Simulation summary

CsAgF₃ in I4/mcm, No. 140, -3.6% biaxial strain in the (100) plane
functional: DFT-r2SCAN
volume: 17 Å³ per atom
experiment: unstrained CsAgF3 (I4/mcm): volume 17.94 Å³/atom (diffraction)

Y₃LuSi₆N₈O₆ in Cm, No. 8
functional: DFT-HSE06
calculated band gap: 4.1 eV